DFT results

LDA predicts that Ti2PtZn (P4mm) (remark: doubtful: it includes the strain energy of another functional's geometry) has an enthalpy of formation of -0.52 eV/atom.
PET-MAD-S 1.6 (machine-learned potential) gives GeSi2O6 (C2) (+1% biaxial strain in the (001) plane) a volume of 13.2 A^3/atom.
HSE predicts that Al4GaIn3O12 (R3) (at 20 GPa) has a computed lowest direct bandgap of 4.920 eV.
PET-OMat-S (machine-learned potential) gives CdMnSe2 (Cm) a Hill-averaged shear modulus GH of 13.02 GPa, a Hill-averaged Young's modulus of 35.67 GPa, a Poisson's ratio (Voigt–Reuss–Hill average) of 0.370, a polycrystalline longitudinal sound velocity of 3.597 km/s, a polycrystalline transverse sound velocity of 1.636 km/s and an elastic-constant Debye temperature TD of 181.3 K.
GGA-PBEsol gives AlCo2Mo (Fm-3m) (remark: doubtful) a volume of 12.3 A^3/atom.
GGA-PBEsol predicts that L10 PdPt (-1% biaxial strain in the (001) plane) has a DOS within ~0.2 eV of EF of 1.823 states/eV per atom, a total energy per atom referenced to zero strain of 2.337 meV/atom and an average in-plane normal stress (+ tensile, − compressive) of -2.348 GPa.
r²SCAN gives BiCuF4 (Cmmm) a volume of 15.3 A^3/atom.
PBE+U gives VPtLiO4 (Imma) a magnetic moment per atom of 0.00 μ_B/atom.
PW91 gives TiNbRu2 (Fm-3m) an average electron speed at the Fermi level of 3.393 10⁵ m/s.
PET-OMat-S (machine-learned potential) gives MoCoSi (F-43m) a volume of 14.2 A^3/atom.
GGA-PBE gives GeGa2Te4 (I-4m2) (on the lattice of GeSc2Te4) (remark: without LO-TO splitting) an ω_max(Γ) of 198 cm^-1.
PET-OMat-S (machine-learned potential) predicts that SnGeTe2 (R-3m) (+2% uniaxial strain along [11-20]) has a volume of 30.1 A^3/atom.
GGA-PBEsol predicts that GaInSb2 (Cm) (-1.2% biaxial strain in the (100) plane) has a total energy per atom referenced to zero strain of 3.033 meV/atom and an average in-plane normal stress (+ tensile, − compressive) of -1.262 GPa.
GGA-PBEsol gives PdTe2 (P-3m1) (-3% biaxial strain in the (0001) plane) a lattice parameter along the a axis of 3.918 Å, a unit cell dimension c of 5.261 Å, a theoretical density of 8.587 g/cc, a ⟨dNN⟩ of 2.677 Å, a shortest Pd–neighbor distance in the first coordination shell of 2.677 Å and a maximum distance from Pd to its first-shell neighbors of 2.677 Å. Measurements on unstrained PdTe2 (CdI2 type, P-3m1) find a density of 8.29 g/cm³ (polycrystal). Measurements on unstrained PdTe2 (merenskyite, P-3m1) find a = 4.037, c = 5.132 Å.
GW (G0W0 from PBE) gives CuSbS2O8 (Pm) a computed lowest direct bandgap of 1.571 eV.
GGA-PBE gives TaLaO4 (P-4m2) (on the lattice of YTaO4) a computed electronic band gap of 1.83 eV.
r²SCAN predicts that HfTaSiO6 (Imm2) (on the lattice of HfTaTiO6) has a ⟨dNN⟩ of 1.977 Å and an average Si-site bond length (8 nearest neighbors) of 2.144 Å.
GGA-PBEsol predicts that ZrSi4C5 (P3m1) has a theoretical density of 3.835 g/cc, a ⟨dNN⟩ of 1.919 Å, a lattice parameter along the a axis of 3.154 Å, a unit cell dimension c of 13.25 Å and an average Zr-site bond length (4 nearest neighbors) of 2.123 Å.
MACE-MPA-0 (machine-learned potential) predicts that Ag2CuNbO4 (P-6m2) has a volume of 13.9 A^3/atom.
PBE0@PBE gives a 2D form of PtSnS3Se (+6% uniaxial strain along a shortest lattice vector) a computed electronic band gap of 2.70 eV.
GGA-PBEsol gives Sn2GeSiO8 (Cmm2) (-3% uniaxial strain along [001]) a volume of 10.2 A^3/atom.
PET-OMat-S (machine-learned potential) predicts that Hf6O (P-31c) (+2% biaxial strain in the (0001) plane, other dimensions held) has a total energy per atom referenced to zero strain of 12.98 meV/atom and an average in-plane normal stress (+ tensile, − compressive) of 5.035 GPa.
CHGNet 0.3.0 (machine-learned potential) predicts that Al3ScC3 (P63/mmc) (+1% uniaxial strain along [0001]) has a volume of 11.8 A^3/atom. In experiments on unstrained Al3ScC3 (P63/mmc), the volume is 11.68 Å³/atom (diffraction).
GGA-PBE gives Al8C3Si3 (Cm) (+1% biaxial strain in the (001) plane) a volume of 16.2 A^3/atom.
PBE0 predicts that cubic AlSb has a computed lowest direct bandgap of 2.754 eV. When it is measured, the smallest direct gap is 2.3 eV (zincblende, 295 K, critical point E0, electroreflectance).
r²SCAN+D3(BJ) gives γ-Ge3N4 (Fd-3m) a computed lowest direct bandgap of 2.687 eV.
GGA-PBE gives Co3YB2 (P6/mmm) (+2% biaxial strain in the (0001) plane) a volume of 11.1 A^3/atom. Experiment gives unstrained Co3YB2 (P6/mmm) a volume of 11.11 Å³/atom (diffraction).
r²SCAN gives Ga2S3 (R-3) a lowest zone-center optical phonon frequency (negative if imaginary) of 75.94 cm^-1.
GGA-PBEsol gives ZnGeAl (P4mm) (on the lattice of ZnLiAl) a ⟨dNN⟩ of 2.648 Å and an average Ge-site bond length (9 nearest neighbors) of 2.782 Å.
HSE06+SOC predicts that a 2D form of SnSSe (remark: doubtful) has an EA of 5.29 eV.
GGA-PBE predicts that Ba6GeN2Te (P-6m2) (+0.5% biaxial strain in the (0001) plane) has a lattice parameter along the a axis of 7.661 Å, a unit cell dimension c of 6.731 Å, a theoretical density of 5.107 g/cc, a ⟨dNN⟩ of 2.929 Å, a shortest N–neighbor distance in the first coordination shell of 2.695 Å and a maximum distance from N to its first-shell neighbors of 2.716 Å.
rev-vdW-DF2 predicts that Ge2Bi2Te5 (R3m) has an enthalpy of formation of -0.15 eV/atom. When Ge2Bi2Te5 (P-3m1) is measured, the formation enthalpy is -210 kJ/mol, or -0.2418 eV/atom (powder, 298 K, EMF of concentration cells).